r²SCAN predicts that BaPbHfSnO₆ in P4/mmm (2/2 SL) has a theoretical density of 8.726 g/cc, an average nearest-neighbor distance of 2.224 angstrom, a cell parameter a of 4.131 angstrom, a unit cell dimension c of 16.45 angstrom, an average distance from Sn to its 6 nearest neighbors of 2.059 angstrom and an average distance from Hf to its 6 nearest neighbors of 2.066 angstrom.
GGA-PBEsol predicts that H₂Cd₂O₂BrCl in P3m1 (2/2 SL) has a theoretical density of 5.049 g/cc, an average nearest-neighbor distance of 1.739 angstrom, a cell parameter a of 3.697 angstrom, a unit cell dimension c of 20.80 angstrom, an average distance from Cl to its 6 nearest neighbors of 2.694 angstrom and an average distance from Br to its 6 nearest neighbors of 2.787 angstrom.
GGA-PBE predicts that ordered Mo₀.₅W₀.₅N in P-3m1 (1/1 SL) has a theoretical density of 12.61 g/cc, an average nearest-neighbor distance of 2.183 angstrom, a cell parameter a of 2.855 angstrom, a unit cell dimension c of 5.746 angstrom, an average distance from Mo to its 6 nearest neighbors of 2.193 angstrom and an average distance from W to its 6 nearest neighbors of 2.179 angstrom.
GGA-PBE gives CuGeO₂ in P3m1 a theoretical density of 5.189 g/cc, an average nearest-neighbor distance of 1.964 angstrom, a cell parameter a of 3.490 angstrom, a unit cell dimension c of 5.103 angstrom and an average distance from Ge to its 4 nearest neighbors of 2.003 angstrom.
r²SCAN gives Pd₂Cu₂InSnBi₂ in P3m1 (1/1 SL) a theoretical density of 9.953 g/cc, an average nearest-neighbor distance of 2.689 angstrom, a cell parameter a of 4.216 angstrom, a unit cell dimension c of 10.74 angstrom, an average distance from Sn to its 6 nearest neighbors of 2.763 angstrom and an average distance from In to its 6 nearest neighbors of 2.764 angstrom.
GGA-PBEsol predicts that CaZrIr₄ intermetallic in F-43m (1/1 SL) has a theoretical density of 14.71 g/cc, an average nearest-neighbor distance of 2.768 angstrom, a cell parameter a of 7.407 angstrom, an average distance from Ca to its 16 nearest neighbors of 3.105 angstrom and an average distance from Zr to its 16 nearest neighbors of 3.105 angstrom.
r²SCAN predicts that the lead tin sulfide Pb₅SnS₆ in C2/m has a theoretical density of 7.079 g/cc, an average nearest-neighbor distance of 2.949 angstrom, a cell parameter a of 7.288 angstrom, a b of 12.62 angstrom, a unit cell dimension c of 7.287 angstrom and a β angle of the conventional unit cell of 109.5 °.
GGA-PBEsol predicts that BaSrTiSnO6 in P4mm (1 + 1 superlattice) has a theoretical density of 6.245 g/cc, an average nearest-neighbor distance of 2.140 angstrom, a cell parameter a of 4.021 angstrom, a unit cell dimension c of 8.015 angstrom, an average distance from Ba to its 12 nearest neighbors of 2.877 angstrom and an average distance from Sr to its 12 nearest neighbors of 2.805 angstrom.
GGA-PBE predicts that the palladium cobalt silicide PdCoSi₂ in Pmc2₁ has a theoretical density of 6.922 g/cc, an average nearest-neighbor distance of 2.321 angstrom, a cell parameter a of 3.246 angstrom, a b of 6.072 angstrom, a unit cell dimension c of 5.391 angstrom and an average distance from Pd to its 12 nearest neighbors of 2.746 angstrom.
GGA-PBEsol predicts that AlInGa2Sb4 in P3m1 (1 + 1 superlattice) has a theoretical density of 5.274 g/cc, an average nearest-neighbor distance of 2.677 angstrom, a cell parameter a of 4.390 angstrom, a unit cell dimension c of 14.49 angstrom, an average distance from In to its 4 nearest neighbors of 2.772 angstrom and an average distance from Al to its 4 nearest neighbors of 2.682 angstrom.
GGA-PBE gives CoNiGeSi in Pm (2/2 SL) a theoretical density of 7.124 g/cc, an average nearest-neighbor distance of 2.306 angstrom, a cell parameter a of 5.940 angstrom, a b of 3.190 angstrom, a unit cell dimension c of 10.74 angstrom and a β angle of the conventional unit cell of 90.03 °.
GGA-PBEsol gives ordered CaTe₀.₅Se₀.₅ in P4/mmm (1/1 SL) a theoretical density of 4.188 g/cc, an average nearest-neighbor distance of 3.052 angstrom, a cell parameter a of 4.316 angstrom, a unit cell dimension c of 6.104 angstrom, an average distance from Te to its 6 nearest neighbors of 3.052 angstrom and an average distance from Se to its 6 nearest neighbors of 3.052 angstrom.
GGA-PBE gives defect chalcopyrite CdAl2S4 in I-4 a theoretical density of 3.005 g/cc, an average nearest-neighbor distance of 2.316 angstrom, a cell parameter a of 5.634 angstrom, a unit cell dimension c of 10.26 angstrom and an average distance from Al to its 4 nearest neighbors of 2.275 angstrom. In the lab, it shows a density of 3.06 g/cm³ (thiogallate) and a = 5.564, c = 10.32 Å (thiogallate).
GGA-PBE gives CuAu-ordered GaAs₀.₅Sb₀.₅ a theoretical density of 5.201 g/cc, an average nearest-neighbor distance of 2.565 angstrom, a cell parameter a of 4.235 angstrom, a unit cell dimension c of 5.983 angstrom and an average distance from As to its 4 nearest neighbors of 2.535 angstrom.
GGA-PBEsol gives the silver manganese cobalt oxide Ag₂MnCoO₄ in P-6m2 (2/2 SL) a theoretical density of 7.445 g/cc, an average nearest-neighbor distance of 1.972 angstrom, a cell parameter a of 2.834 angstrom, a unit cell dimension c of 25.24 angstrom, an average distance from Co to its 6 nearest neighbors of 1.892 angstrom and an average distance from Mn to its 6 nearest neighbors of 1.927 angstrom.
GGA-PBEsol predicts that the aluminum gallium oxide AlGaO₃ in Cm (2/2 SL) has a theoretical density of 3.492 g/cc, an average nearest-neighbor distance of 1.762 angstrom, a cell parameter a of 5.593 angstrom, a b of 9.823 angstrom, a unit cell dimension c of 10.02 angstrom and a β angle of the conventional unit cell of 90.06 °.
r²SCAN predicts that ordered RbLiSe₀.₅S₀.₅ in Pmm2 (3/3 SL) has a theoretical density of 3.272 g/cc, an average nearest-neighbor distance of 2.821 angstrom, a cell parameter a of 4.505 angstrom, a b of 13.52 angstrom, a unit cell dimension c of 7.394 angstrom and an average distance from Se to its 4 nearest neighbors of 2.656 angstrom.
GGA-PBE predicts that CoNiAsP in P-3m1 (4 + 4 superlattice) has a theoretical density of 7.024 g/cc, an average nearest-neighbor distance of 2.349 angstrom, a cell parameter a of 3.487 angstrom, a unit cell dimension c of 20.07 angstrom, an average distance from As to its 6 nearest neighbors of 2.403 angstrom and an average distance from P to its 6 nearest neighbors of 2.343 angstrom.
GGA-PBE predicts that InAlGaN3 in Pmm2 (1 + 1 superlattice) has a theoretical density of 5.557 g/cc, an average nearest-neighbor distance of 1.964 angstrom, a cell parameter a of 3.279 angstrom, a b of 9.899 angstrom, a unit cell dimension c of 4.668 angstrom and an average distance from Ga to its 4 nearest neighbors of 1.978 angstrom.
GGA-PBEsol gives ordered Cd₀.₅Hg₀.₅Se in P3m1 (2/2 SL) a theoretical density of 6.846 g/cc, an average nearest-neighbor distance of 2.644 angstrom, a cell parameter a of 4.323 angstrom, a unit cell dimension c of 14.12 angstrom, an average distance from Cd to its 4 nearest neighbors of 2.637 angstrom and an average distance from Hg to its 4 nearest neighbors of 2.657 angstrom.
GGA-PBEsol gives ordered Cd₀.₂₅Hg₀.₂₅Zn₀.₅Te in P3m1 (1/1 SL) a theoretical density of 6.359 g/cc, an average nearest-neighbor distance of 2.683 angstrom, a cell parameter a of 4.431 angstrom, a unit cell dimension c of 14.66 angstrom, an average distance from Cd to its 4 nearest neighbors of 2.784 angstrom and an average distance from Hg to its 4 nearest neighbors of 2.789 angstrom.
r²SCAN predicts that ordered Hf₀.₅Zr₀.₅SnO₄ in P-1 (1/1 SL) has a theoretical density of 7.076 g/cc, an average nearest-neighbor distance of 2.067 angstrom, a cell parameter a of 4.803 angstrom, a b of 5.779 angstrom, a unit cell dimension c of 5.797 angstrom and an average distance from Hf to its 6 nearest neighbors of 2.082 angstrom.
r²SCAN gives Al6SnAu in P4/mmm (1 + 1 superlattice) a theoretical density of 5.714 g/cc, an average nearest-neighbor distance of 2.832 angstrom, a cell parameter a of 4.125 angstrom, a unit cell dimension c of 8.156 angstrom, an average distance from Sn to its 12 nearest neighbors of 2.972 angstrom and an average distance from Au to its 12 nearest neighbors of 2.842 angstrom.
r²SCAN predicts that CsSnIClBr in Pmmm (1/1 SL) has a theoretical density of 4.003 g/cc, an average nearest-neighbor distance of 3.135 angstrom, a cell parameter a of 5.555 angstrom, a b of 5.883 angstrom, a unit cell dimension c of 6.268 angstrom and an average distance from I to its 2 nearest neighbors of 3.134 angstrom.
GGA-PBEsol gives the silver titanium selenide Ag₄TiSe₄ in I-42m a theoretical density of 6.153 g/cc, an average nearest-neighbor distance of 2.517 angstrom, a cell parameter a of 6.080 angstrom, a unit cell dimension c of 11.61 angstrom and an average distance from Se to its 5 nearest neighbors of 2.572 angstrom.
GGA-PBEsol gives ordered Zr₀.₅Ti₀.₅O₂ in P2₁2₁2 a theoretical density of 4.985 g/cc, an average nearest-neighbor distance of 1.955 angstrom, a cell parameter a of 4.729 angstrom, a b of 5.081 angstrom, a unit cell dimension c of 5.631 angstrom and an average distance from Zr to its 6 nearest neighbors of 2.092 angstrom. Experiment gives Zr0.5Ti0.5O2 (orthorhombic, Pbcn) a density of 5.15 g/cm³ (theoretical density from unit cell).
GGA-PBE predicts that PtPdSi2 in Pmc21 has a theoretical density of 9.753 g/cc, an average nearest-neighbor distance of 2.446 angstrom, a cell parameter a of 3.558 angstrom, a b of 6.086 angstrom, a unit cell dimension c of 5.625 angstrom and an average distance from Pd to its 10 nearest neighbors of 2.688 angstrom.
r²SCAN gives La₆LuSc intermetallic in Pmm2 (1/1 SL) a theoretical density of 6.234 g/cc, an average nearest-neighbor distance of 3.534 angstrom, a cell parameter a of 3.745 angstrom, a b of 11.79 angstrom, a unit cell dimension c of 6.354 angstrom and an average distance from Sc to its 12 nearest neighbors of 3.635 angstrom.
GGA-PBE predicts that ordered GaAs₀.₅P₀.₅ in P2/m (1/1 SL) has a theoretical density of 4.524 g/cc, an average nearest-neighbor distance of 2.389 angstrom, a cell parameter a of 6.891 angstrom, a b of 3.979 angstrom, a unit cell dimension c of 6.959 angstrom and a β angle of the conventional unit cell of 109.3 °.
GGA-PBE gives cubic perovskite LaTiO₃ a theoretical density of 6.305 g/cc, an average nearest-neighbor distance of 2.141 angstrom, a cell parameter a of 3.954 angstrom and an average distance from Ti to its 6 nearest neighbors of 1.977 angstrom. Measurements on it find a = 3.92 Å (diffraction).
GGA-PBEsol gives Sc₂InGaAl₂N₆ in P4mm (1/1 SL) a theoretical density of 5.518 g/cc, an average nearest-neighbor distance of 2.059 angstrom, a cell parameter a of 3.106 angstrom, a unit cell dimension c of 12.87 angstrom, an average distance from In to its 6 nearest neighbors of 2.233 angstrom and an average distance from Ga to its 6 nearest neighbors of 2.156 angstrom.
GGA-PBE gives the hafnium tantalum niobium carbide HfTaNb₂C₄ in P-6m2 (1/1 SL) a theoretical density of 9.070 g/cc, an average nearest-neighbor distance of 2.161 angstrom, a cell parameter a of 3.742 angstrom, a unit cell dimension c of 8.956 angstrom, an average distance from Ta to its 5 nearest neighbors of 2.181 angstrom and an average distance from Hf to its 5 nearest neighbors of 2.203 angstrom.